Simulation summary

BeF2SiSr2 (P6_3/mmc, #194); r²SCAN+rVV10; volume per atom 18.7 Å³ per atom
Mg8Ni15O24Rh (Cm, #8); r²SCAN+U; mass per unit volume 5.79 g/cm^3
CaNaO4Sb (Pbcn, #60); DFT (r2SCAN); EST (hole) 1.25 eV; hole polaron level above the VBM 2.93 eV
Co3Ta (P6_3/mmc, #194); DFT (r2SCAN); largest local moment 1.10 Bohr magnetons; volume magnetization μ0M 0.00 T; absolute spin polarisation at the Fermi level 0.00 %; FM stabilisation energy against the most favourable competing order -5 meV per magnetic atom
BaRuSi (P4/nmm); DFT (r2SCAN); bulk modulus K 25 GPa
Gd2O2(CO3) (Pnma); DFT (r2SCAN); elastic shear modulus 58 GPa; E 152 GPa
Li3NO3SiSr (P-1, #2); DFT (r2SCAN); E_form -2.22 eV atom⁻¹
Co9NdSi4 (I4/mcm, #140); DFT (r2SCAN); volume per atom 12.2 Å³ per atom
As2Ga4O9 (Pmna, #53); hybrid DFT (HSE06); calculated direct gap Eg^dir 4.19 eV; calculated Eg (with SOC) 4.19 eV
LaMo2O8Tl (I-4, #82); DFT (r2SCAN); calculated direct gap Eg^dir 2.53 eV
O48PoSr23Te7Th (P-1, #2); r²SCANh; magnetization M 0.00 μB/atom
Ga12O19Sr (P6_3mc, #186); DFT (r2SCAN); mass per unit volume 6.14 g/cm^3; ΔE vs. competing phases -3 meV atom⁻¹; cohesive energy of the solid 4.98 eV atom⁻¹
InKN2Ni5 (P4/mmm, #123); DFT (r2SCAN); elastic shear modulus 26 GPa; E 71 GPa
Cu2NbRbS2Se2 (P-4, #81); r²SCAN+rVV10; volume per atom 28.4 Å³ per atom
Y4As2S3 (P2/m); r²SCAN+D4; mass per unit volume 4.40 g/cm^3; ΔE vs. competing phases 81 meV atom⁻¹
B3Ba4CaKO9Te (I4/mcm, #140); DFT (r2SCAN); bulk modulus K 54 GPa
ilmenite-type GeMnO3; r²SCAN+U; largest local moment 4.16 Bohr magnetons; volume magnetization μ0M 0.00 T; FM stabilisation energy against the most favourable competing order -41 meV per magnetic atom [measured: ordered moment 4.6 μB (for Mn, at 4.2 K, by neutron diffraction, on a powder)]
Ni6Cu12O (P21/m); DFT (r2SCAN); elastic shear modulus 55 GPa; E 147 GPa
Mg31Zn8GeO40 (P4/m); DFT (r2SCAN); elastic shear modulus 115 GPa; E 282 GPa
full-Heusler Ni2HfSn (Fm-3m), (110) surface; DFT (r2SCAN); Ead of H using r²SCAN -0.94 eV; DFT-r2SCAN CH3 adsorption energy 0.07 eV; difference in adsorption energy (H minus CH3) at the r2SCAN level -1.00 eV
C12GeSi11 (Pm, #6); r²SCAN+rVV10; elastic shear modulus 198 GPa; E 460 GPa
AlCd2O6Ta (P2_1/c, #14); hybrid DFT (HSE06); calculated band gap Eg 4.09 eV
In2S4Te (I4/m, #87); hybrid DFT (HSE06); calculated direct gap Eg^dir 2.71 eV; calculated Eg (with SOC) 2.42 eV
Ti4In2C3 (P-3m1); DFT (r2SCAN); mass per unit volume 6.12 g/cm^3; ΔE vs. competing phases 39 meV atom⁻¹; cohesive energy of the solid 5.92 eV atom⁻¹; electronic density of states at the Fermi level N(EF) 0.40 per eV per atom